Computed values

Crystal; Symmetry; Case; Functional; Remark; Result; lab value
Mg2SSe; P4/mmm; +0.75% uniaxial strain along [110]; DFT-PBEsol; -; "hole effective mass m_h* harmonically averaged over directions 0.405 m_e; ΔE vs. the undeformed cell 0.381 meV/atom; uniaxial tensile stress (negative in compression) 0.881 GPa"; -
Cd3ZnS4; Cm; -2.4% uniaxial strain along [100]; DFT-r2SCAN; -; "hole effective mass m_h* harmonically averaged over directions 0.462 m_e; ΔE vs. the undeformed cell 2.715 meV/atom; uniaxial tensile stress (negative in compression) -1.393 GPa"; -
CdSnS2; R3m; +1.5% uniaxial strain along [1-100], other dimensions held; DFT (LDA); -; "hole effective mass m_h* harmonically averaged over directions 0.257 m_e; ΔE vs. the undeformed cell 0.983 meV/atom; uniaxial tensile stress (negative in compression) 0.823 GPa"; -
Mg2H2GeO5; Imm2; -; PBE+D3(BJ); -; hole effective mass m_h* harmonically averaged over directions 5.944 m_e; -
Ge2ZrTiO6; Pmm2; -; DFT-r2SCAN; doubtful; hole effective mass m_h* harmonically averaged over directions 0.657 m_e; -
Sc3In2N5; I4/mmm; -; DFT-PBEsol; doubtful: the gap is so narrow that the bands may be inverted; hole effective mass m_h* harmonically averaged over directions 0.475 m_e; -
TaSbO5; Pm; -; DFT (LDA); -; "hole effective mass m_h* harmonically averaged over directions 1.957 m_e; polycrystalline shear modulus in the Voigt-Reuss-Hill approximation 69.17 GPa; E_Hill 185.1 GPa; VRH Poisson's ratio 0.338; speed of sound (longitudinal, polycrystalline) 6.497 km s⁻¹"; -
Lu2GaScS6; P-6m2; -; DFT (LDA); -; hole effective mass m_h* harmonically averaged over directions 0.274 m_e; -
3R-WS2; -; -3.6% biaxial strain in the (0001) plane, other dimensions held; vdW-DF-C09; -; "hole effective mass m_h* harmonically averaged over directions 0.731 m_e; ΔE vs. the undeformed cell 47.66 meV/atom; average in-plane stress (tensile positive) -13.18 GPa"; WS2 (single layer, P63/mmc): hole mass 0.4 m_e (monolayer, film, 110 K, ARPES)
Zr3Si5C8; P-4; -; DFT (LDA); doubtful: the gap is so narrow that the bands may be inverted; hole effective mass m_h* harmonically averaged over directions 0.673 m_e; -
Pb2SnI6; P3m1; +4.5% biaxial strain in the (0001) plane; DFT (LDA); -; hole effective mass m_h* harmonically averaged over directions 1.435 m_e; -
Ga2AlP2As; P3m1; -; optB88-vdW; -; hole effective mass m_h* harmonically averaged over directions 0.160 m_e; -
AlSc3O6; R3; +3% uniaxial strain along [0001]; DFT-PBE; doubtful; hole effective mass m_h* harmonically averaged over directions 2.106 m_e; -
CaTi2O5; Pmmn; -; DFT-PBE; doubtful; hole effective mass m_h* harmonically averaged over directions 1.960 m_e; -
Sn2CO6; C222; -; mBJ; doubtful; hole effective mass m_h* harmonically averaged over directions 6.872 m_e; -
KLiNb2O6; R3; -1% biaxial strain in the (0001) plane; DFT-PBE; doubtful; hole effective mass m_h* harmonically averaged over directions 3.323 m_e; -